At the PET-MAD-S 1.6+D3(BJ) (machine-learned potential) level, InTaS₂Se₂ in Pm (+1% (100) biaxial strain) (remark: without LO-TO splitting) shows a maximum zone-center phonon frequency (no LO-TO splitting) of 333 cm^-1.
At the SevenNet-0+D3(BJ) (machine-learned potential) level, NaTaS3 in R3c (remark: without LO-TO splitting) shows a maximum zone-center phonon frequency (no LO-TO splitting) of 461 cm^-1.
At the DFT (PBE) level, NaLiCl2 in P4/mmm (-4.5% biaxial strain in the (001) plane, other dimensions held) (remark: without LO-TO splitting) shows a maximum zone-center phonon frequency (no LO-TO splitting) of 282 cm^-1.
According to DFT (PBE), ordered Mg₀.₇₅Hg₀.₂₅O in Cmmm (-2.25% (100) biaxial strain) (remark: without LO-TO splitting) has a maximum zone-center phonon frequency (no LO-TO splitting) of 572 cm^-1.
At the CHGNet 0.3.0 (machine-learned potential) level, α-rhombohedral boron ([11̄00] axis strained uniaxially by +1.5%) (remark: without LO-TO splitting) shows a maximum zone-center phonon frequency (no LO-TO splitting) of 973 cm^-1.
At the DFT (PBEsol) level, NbGeSiO₆ in P2 (remark: without LO-TO splitting) shows a maximum zone-center phonon frequency (no LO-TO splitting) of 1048 cm^-1.
At the GFN1-xTB (tight binding) level, GaAlAs2 in P3m1 (-1% biaxial strain in the (0001) plane) (remark: without LO-TO splitting) shows a maximum zone-center phonon frequency (no LO-TO splitting) of 333 cm^-1.
In experiments on NbP (I41md), the highest zone-centre phonon is 391 cm⁻¹ (single crystal, Raman at room temperature). According to DFT (PBEsol), niobium phosphide in I4₁md (remark: without LO-TO splitting) has a maximum zone-center phonon frequency (no LO-TO splitting) of 392 cm^-1.
According to DFT (PBEsol), a nanosheet of GaSBr (under an in-plane biaxial strain of +0.5%) (remark: without LO-TO splitting) has a maximum zone-center phonon frequency (no LO-TO splitting) of 337 cm^-1.
According to Stillinger-Weber (force field), ordered Cd₀.₅Zn₀.₅S₀.₅Se₀.₅ in P3m1 (remark: without LO-TO splitting) has a maximum zone-center phonon frequency (no LO-TO splitting) of 425 cm^-1.
According to DFT (PBEsol), C54 RuAl₂ ([100] axis strained uniaxially by +1%) (remark: without LO-TO splitting) has a maximum zone-center phonon frequency (no LO-TO splitting) of 466 cm^-1.
Measurements on Ge0.25Si0.75 (diamond-type random alloy, Fd-3m) find a highest zone-centre phonon of 502 cm⁻¹ (film, 300 K, Raman scattering). At the GFN1-xTB (tight binding) level, ordered Ge₀.₂₅Si₀.₇₅ in P2/m ([100] axis strained uniaxially by -0.5%) (remark: without LO-TO splitting) shows a maximum zone-center phonon frequency (no LO-TO splitting) of 444 cm^-1.
According to MACE-MPA-0 (machine-learned potential), WHfSi₂ in Pmc2₁ (remark: doubtful: it relaxed to a cell whose proportions differ from the given one's by over 8%; without LO-TO splitting) has a maximum zone-center phonon frequency (no LO-TO splitting) of 389 cm^-1.
At the CHGNet 0.3.0 (machine-learned potential) level, Ni₂GeO₄F₂ in Pnma (remark: without LO-TO splitting) shows a maximum zone-center phonon frequency (no LO-TO splitting) of 605 cm^-1.
At the DFT (PBEsol) level, CaGa2Se4 in I-4 (remark: without LO-TO splitting) shows a maximum zone-center phonon frequency (no LO-TO splitting) of 268 cm^-1.
At the DFT (PBEsol) level, Pd2NiSi6 in I4/mmm (on the lattice of Co2NiSi6) (remark: without LO-TO splitting) shows a maximum zone-center phonon frequency (no LO-TO splitting) of 507 cm^-1.
According to DFT (r2SCAN), In₃PAs₂ in Pmm2 (+1% (001) biaxial strain) (remark: without LO-TO splitting) has a maximum zone-center phonon frequency (no LO-TO splitting) of 318 cm^-1.
At the PET-OMat-S (machine-learned potential) level, TaCr₅N₆ in Cm (remark: without LO-TO splitting) shows a maximum zone-center phonon frequency (no LO-TO splitting) of 769 cm^-1.
At the DFT (PBE) level, CdZnS2 in P-4m2 (remark: without LO-TO splitting) shows a maximum zone-center phonon frequency (no LO-TO splitting) of 291 cm^-1.
At the DFT (PBE) level, Cd₂HgS₂Se in P3m1 (remark: without LO-TO splitting) shows a maximum zone-center phonon frequency (no LO-TO splitting) of 267 cm^-1.
Experimentally, unstrained Sb2Te3 (rhombohedral, R-3m) has a highest zone-centre phonon of 165 cm⁻¹ (Raman spectroscopy). At the r2SCAN+rVV10 level, Sb2Te3 in R-3m (+3% biaxial strain in the (0001) plane, other dimensions held) (remark: without LO-TO splitting) shows a maximum zone-center phonon frequency (no LO-TO splitting) of 162 cm^-1.
According to SevenNet-0 (machine-learned potential), B2 CoFe in Pm3̄m (under 4.5 GPa pressure) (remark: without LO-TO splitting) has a maximum zone-center phonon frequency (no LO-TO splitting) of 263 cm^-1.
At the DFT (PBEsol) level, ordered Al₀.₂₅Ga₀.₇₅P in P4̄3m (+2.4% (001) biaxial strain) (remark: without LO-TO splitting) shows a maximum zone-center phonon frequency (no LO-TO splitting) of 417 cm^-1.
At the DFT (PBE) level, half-Heusler ScAuSn in F4̄3m (remark: without LO-TO splitting) shows a maximum zone-center phonon frequency (no LO-TO splitting) of 194 cm^-1.
At the PET-MAD-S 1.6 (machine-learned potential) level, YGa2N3 in Cm (remark: without LO-TO splitting) shows a maximum zone-center phonon frequency (no LO-TO splitting) of 699 cm^-1.
According to DFT (PBEsol), SrMg₂N₂ in P4mm ([100] axis strained uniaxially by -0.5%) (remark: without LO-TO splitting) has a maximum zone-center phonon frequency (no LO-TO splitting) of 622 cm^-1.
According to SevenNet-0 (machine-learned potential), In₂FeAlO₆ in C2/m (remark: without LO-TO splitting) has a maximum zone-center phonon frequency (no LO-TO splitting) of 669 cm^-1.
According to PET-MAD-S 1.6 (machine-learned potential), ordered Cd₀.₅Zn₀.₅Se in P6₃mc (remark: without LO-TO splitting) has a maximum zone-center phonon frequency (no LO-TO splitting) of 233 cm^-1.
According to DFT (PBEsol), NbMoN₂ in P6̄m2 (under 2.5 GPa pressure) (remark: without LO-TO splitting) has a maximum zone-center phonon frequency (no LO-TO splitting) of 591 cm^-1.
At the DFT (PBE) level, scandium niobate in P4̄m2 (under 16 GPa pressure) (remark: without LO-TO splitting) shows a maximum zone-center phonon frequency (no LO-TO splitting) of 695 cm^-1.
At the MACE-MPA-0 (machine-learned potential) level, MnFeCo6 in P4/mmm (remark: without LO-TO splitting) shows a maximum zone-center phonon frequency (no LO-TO splitting) of 217 cm^-1.
In the lab, unstrained SiO2 (P3221) shows a highest zone-centre phonon of 1157 cm⁻¹ (1.5 K, infrared reflectivity fit). At the non-SCC DFTB (tight binding) level, α-quartz SiO2 in P3121 (+2.25% biaxial strain in the (0001) plane) (remark: without LO-TO splitting) shows a maximum zone-center phonon frequency (no LO-TO splitting) of 1189 cm^-1.